Computed values

Formula	Space group	Case	Functional	Calculated bandgap energy [eV]	lab value
Mo1 Si6 W2	C222	under uniaxial strain of +2.4% in the [100] direction	optB86b-vdW	0.00	-
Al2 Cu1 Se4	Fd$\bar{3}$m	lattice fixed to that of CuCr$_{2}$Se$_{4}$	GGA-PBE	0.00	-
Ge1 Si4 Sn3	Cmm2	+1.6% biaxial strain in (001), no Poisson relaxation	revTPSS	0.00	-
Al1 Bi1 O6 Sc2	R3	-	HSE03	3.42	-
Mg1 O2 Zn1	C2/m	-	GGA-PBE	2.23	Mg0.5Zn0.5O (alloy): band gap 4.5 eV (film, metastable solid solution)
Al5 N6 Sc1	C2/m	under uniaxial strain of -1% in the [010] direction	HSE	3.96	-
O6 Si2 Ti1	C222	under uniaxial strain of -0.8% in the [010] direction	HSEsol	5.86	-
PbSnO3	Amm2	-3% uniaxial strain along [001]	HSE03	2.28	unstrained PbSnO3 (Fd-3m): band gap 2.8 eV (powder, UV-vis diffuse reflectance)
Al4 Ga3 In1 N8	Cm	-	LDA	2.15	-
Ge1 O3 Sn1	Amm2	lattice fixed to that of GeTiO$_{3}$	r²SCAN	2.68	-
2H-CuInO2	P63/mmc	-	PBE0	2.26	-
Ga1 In1 N2	Pmn2$_{1}$	under uniaxial strain of +2% in the [010] direction	HSE06@PBE	1.17	In0.5Ga0.5N (alloy, wurtzite, P63mc): band gap 1.75 eV (film, 295 K, optical absorption)
C1 Cr3 N3 Ta1	P3m1	under uniaxial strain of -1.6% in the [0001] direction	GGA-PBEsol	0.00	-
Ga1 N1	-	external pressure of 9 GPa	PBE0@PBE	3.97	Ga1 N1 (2H, P63mc) at ambient pressure: band gap 3.44 eV (direct)
RuIr2NbO8	Cmm2	-0.8% uniaxial strain along [001]	GGA-PBE	0.00	-
Ca1 Cd1 Sb2 Zn1	P3m1	+2% isotropic strain within the (0001) plane	GGA-PBE	0.00	-